{"formula": "antifluorite Li2Se", "case": "2 GPa", "measured": "Li2Se (Fm-3m) at ambient pressure: volume = 18.05 Å³/atom (diffraction)", "xc": "r²SCAN+SOC", "V/N [Å³ per atom]": 17.0}